* dhcp Co(0001) surface, 6.1 Å thin film: GGA-PBE specific surface energy 2.14 J m-2; vs measured: Co (phase not stated): mean surface energy = 2.282 J/m² (high temperature, printed temperature unit doubtful)
* Ga3In2P5 [#160]: rSCAN computed direct band gap 1.198 eV; vs measured: Ga0.6In0.4P (alloy, F-43m): band gap = 1.85 eV (approximate, 30-35 nm film made by In ion implantation into GaP(111) and annealing)
* Zn5S4Te(100) surface [#119], 7.8 Å thin film: optB86b-vdW (remark: doubtful: it includes the strain energy of another functional's geometry) specific surface energy 0.53 J m-2
* B2CSe [#160], freestanding sheet, thickness 1 layer: r²SCAN+rVV10 (remark: doubtful: it includes the strain energy of another functional's geometry) formation energy from the elements 0.24 eV/atom
* SnGeO4(100) surface [#113], 6.9 Å thin film: DFT-LDA valence band maximum below the vacuum level 8.08 eV
* InScN2 [#10], neutral In vacancy defect (site 1 of 2), supercell of 24 atoms: GGA-PBEsol average outward displacement of the defect's nearest neighbors 0.094 Å, largest displacement magnitude among host-lattice atoms 0.113 Å
* GaAl2InSe6 [#8]: PET-OMAD-S+D3(BJ) (machine-learned potential) V/N 22.6 Å³/atom
* Fe2CoNi [P4/mmm], (110) surface, 8.1 Å film: PW91 net magnetic moment μ 1.99 μB/atom
* PtIrGeSi [#11]: GGA-PBEsol formation energy from the elements -0.63 eV/atom
* Al3Cu2Ir [#12], substitutional Ge impurity at the Al site (14-fold site), 1/12 substitution: r²SCAN average DOS within approximately ±0.4 eV of the Fermi level 0.258 states/eV per atom
* Ti4Si3Ge [#69], substitutional Ta impurity at the Ti site (site 2 of 2), 1/16 substitution: GGA-PBEsol ΔE_sub 0.71 eV
* B2Te5(100) surface [#87], 11.5 Å thin film: GGA-PBEsol valence band maximum below the vacuum level 5.01 eV
* CoFeB(110) surface [#69], 7.1 Å thin film: GGA-PBEsol specific surface energy 3.00 J m-2
* CuCoTe4 [#14]: GGA-PBEsol formation energy from the elements -0.17 eV/atom
* BiSrO2Cl [#63]: HSE computed largest energy gap near the Fermi level 4.510 eV, computed gap between the highest occupied and lowest unoccupied levels 4.510 eV; vs measured: band gap = 3.5 eV (powder)
* SiS2-type BeBr2, neutral Be self-interstitial, supercell of 30 atoms: r²SCAN+D3(BJ) largest displacement magnitude among host-lattice atoms 1.487 Å
* Tl3NSe3 [#160]: DFT-LDA V/N 23.9 Å³/atom
* In2PAs [#122]: MACE-MPA-0 (machine-learned potential) (remark: without LO-TO splitting) highest optical phonon frequency at Γ 308 cm-1
* CuAu-ordered Ga2AsP: PET-OMAD-S (machine-learned potential) B0 72 GPa
* InSc2Y3N6 [#156], substitutional Hf impurity at the Sc site (site 1 of 2), 1/6 substitution: RPBE computed largest energy gap near the Fermi level 0.461 eV, computed gap between the highest occupied and lowest unoccupied levels 0.000 eV
* InNi2Sc2 [#127]: PET-OMat-S (machine-learned potential) V/N 17.2 Å³/atom
* W2S3Se [#10], freestanding sheet, thickness 1 layer: DFT-LDA (remark: doubtful) average electron effective mass 0.43 mₑ
* GaIn5P6 [#156], neutral Ga antisite on the In site (site 3 of 5), supercell of 36 atoms: rSCAN computed largest energy gap near the Fermi level 0.719 eV, computed gap between the highest occupied and lowest unoccupied levels 0.719 eV
* Zn5S2Se2Te(100) surface [#44], 6.0 Å thin film: GGA-PBE valence band maximum below the vacuum level 5.06 eV
* α-Sn(111) surface, d_slab = 15.1 Å, hydrogen termination: revPBE+D3(BJ) EA 4.45 eV
* CaF2-type Al2Pt, substitutional In impurity at the Al site, 1/16 substitution: GGA-PBE average DOS within approximately ±0.4 eV of the Fermi level 0.388 states/eV per atom
* BAlN2(11-20) surface [#156], 8.6 Å thin film: MS2 valence band maximum below the vacuum level 5.19 eV
* CuPt-ordered In2AsSb, neutral In vacancy defect (next to 1 As and 3 Sb), 28-site supercell, all Δμ = 0 relative to the elemental phases: MACE-MPA-0 (machine-learned potential) E_f 1.31 eV
* GaInN2 [#115], with -0.5% equibiaxial strain parallel to (001) in the ordered crystal's frame: GGA-PBEsol lattice constant a 3.320 Å, c lattice constant 4.810 Å
* MgNb2O5 [Cmcm], (001) surface, 4.9 Å film: MACE-MPA-0 (machine-learned potential) specific surface energy 0.69 J m-2
* MgZn2Te3 [Imm2], Bi substituting for Zn, 1 in 10: WC (remark: doubtful: it includes the strain energy of another functional's geometry) ΔE_sub 1.85 eV
* rutile-type OsO2(001) surface, 9.6 Å thin film: DFT-LDA (remark: doubtful: it includes the strain energy of another functional's geometry) specific surface energy 2.49 J m-2